First-principles data

According to PBEsol, high-temperature barium metasilicate (+2.4% biaxial strain in the (001) plane, other dimensions held) has a median ħω of optical transitions of 10.52 eV, a total energy per atom referenced to zero strain of 7.567 meV atom⁻¹ and a mean in-plane normal stress in the tension-positive convention of 3.274 GPa.
According to r2SCAN, In2 La1 Mg1 Pd4 in R-3m has a volume per atom of 20 Å³ per atom.
When C6H14O5 (C2) at ambient pressure is measured, the volume is 7.92 Å³/atom (296 K, diffraction). At the HSE06+D3(BJ) level, C6H14O5 in C2 (at 1.5 GPa) shows a volume per atom of 7 Å³ per atom.
According to LAK, Na1 O3 Ru1 in R-3m (remark: doubtful: it includes the strain energy of another functional's geometry) has a formation enthalpy of -1.4 eV per atom.
According to SCAN, pseudocubic Si3P4 in P-43m has a formation enthalpy of -0.1 eV per atom.
At the PBEsol level, Mg6 S1 Se1 Te4 in P3m1 (+1.12% shear strain between [0001] and [11-20]) shows an electron band mass of 0.23 m0.
At the r2SCAN level, CrRu2Rh6 in C2/m (+1.2% biaxial strain in the (001) plane) shows a length of lattice vector a of 14.09 Å, a b-axis length of 2.715 Å, a cell length c of 6.622 Å, a crystal density of 11.77 g/cm3, an avg. NN distance rNN of 2.605 Å and a minimum first-shell distance around Rh of 2.581 Å.
According to r2SCAN, Al3 Se2 in R-3m has a volume per atom of 20 Å³ per atom.
According to PBEsol, Ba4Rh2AuZn in P-6m2 has a volume per atom of 36 Å³ per atom.
At the GAM level, Pb4 S1 Se2 Te1 in R3m (R3m order with 30% unlike pairs) shows a calculated band-gap energy of 0.6 eV.
According to r2SCAN, CuSe in R3m has a mean density of states in a window of roughly ±0.2 eV centred on EF of 0.775 states/eV per atom.
According to PBEsol, Hg3 S1 Se5 Zn3 in P3m1 has a volume per atom of 25 Å³ per atom.
According to r2SCAN, Cu1 Ru3 Ta8 in P4/mmm has a formation enthalpy of -0.2 eV per atom.
According to r2SCAN, Fe5B2Si in I4/mcm (at 12 GPa) has a mean density of states in a window of roughly ±0.4 eV centred on EF of 0.585 states/eV per atom, a spin polarisation of the electronic states near the Fermi level of -39.82 % and a largest on-site spin moment of 2.384 μB.
According to PBEsol, Pd8 Tl1 in I4/mmm has a mean density of states in a window of roughly ±0.2 eV centred on EF of 1.204 states/eV per atom.
At the r2SCAN+SOC level, Ag1 Lu1 Mo2 O8 in P-3m1 (at 10 GPa) (remark: doubtful) shows a harmonic average of the effective mass of holes over crystal directions of 4.128 m0.